* (0 0 1) Zr3Co surface (Cmcm): r2SCAN work function 2.99 eV
* Hg3BeTe4 (P-43m): r²SCAN+rVV10 formation energy -0.21 eV/atom
* (1 0 0) Fe5Al8 surface (I-43m): r2SCAN surface energy 1.64 J/m2
* β-MnS (F-43m): r2SCAN largest atomic moment 4.12 μB, magnetisation 0.00 T, lead of parallel spins over the best other order -195 meV per magnetic atom [measured: ordered moment 5 μB (β, zinc blende, for Mn)]
* SrTi2O5 (Cmcm): r²SCAN+U bulk modulus 151 GPa
* (1 0 0) L12 MnZn3 surface (Pm-3m): r2SCAN surface energy 1.39 J/m2
* Zr2TiC3 (P-3m1): r2SCAN density 6.09 g/cm³, energy above competing phases 56 meV/atom, cohesive energy 7.42 eV/atom, states at Fermi level 0.13 per eV per atom
* RbZn4P3 (P4/mmm): DD-RSH-CAM with spin-orbit coupling computed excess of the least direct gap over the band gap by DD-RSH-CAM 0.00 eV
* (01-12) dolomite-type SrMg(CO3)2 surface: r2SCAN surface energy 0.69 J/m2
* Bi7Ta3O18 (P1): an optimally tuned hybrid with spin-orbit coupling computed band gap 3.49 eV
* MgAl2O4 spinel: HSE06 computed least direct gap 7.22 eV, density 3.59 g/cm³, energy above competing phases -47 meV/atom [measured: density 3.578 g/cm³ (spinel, 71.7 wt% Al2O3)]
* CuMnGaSe3 (Cm): r²SCAN+DMFT at 600 K magnetic ions' share of the states at the poorer edge of the gap by DMFT, taken as 0 if there is no gap or a wide band sets it 0.00 %
* (1 0 1) Ag2GaAlSe4 surface (I-4): r2SCAN surface energy 0.36 J/m2
* V3C2 (Immm): r2SCAN density 5.65 g/cm³, energy above competing phases 29 meV/atom, cohesive energy 6.44 eV/atom, states at Fermi level 0.35 per eV per atom
* Sr2SnO4 (Cmce): HSE06 computed least direct gap 4.72 eV [measured: optical gap 4.6 eV (roughly, at an unstated temperature, by optical absorption)]
* Li2ZrTeO6 (R3): G₀W₀@r²SCAN, before the exciton computed band gap by G0W0, before the exciton 5.74 eV
* BaCu2S2 (I4/mmm): r2SCAN computed band gap 0.74 eV [measured: BaCu2S2 (phase not stated): band gap 2.3 eV]
* gamma-Fe2WO6: r²SCAN+U lead of the lowest order, collinear or not, over parallel spins 97 meV per magnetic atom
* MnCuGa (P63/mmc): r2SCAN bulk modulus 113 GPa
* TlSmS2 (R-3m): r²SCAN+rVV10 formation energy -1.71 eV/atom
* (2 1 1) B2 CoAl surface: r2SCAN work function 4.57 eV
* FePt2N (P4/nmm): r2SCAN computed band gap 0.00 eV
* Ag5Cr2F12 (P-1): r²SCAN+U formation energy -2.01 eV/atom
* Zr21S8 (I4/m): r2SCAN magnetic moment 0.00 μB/atom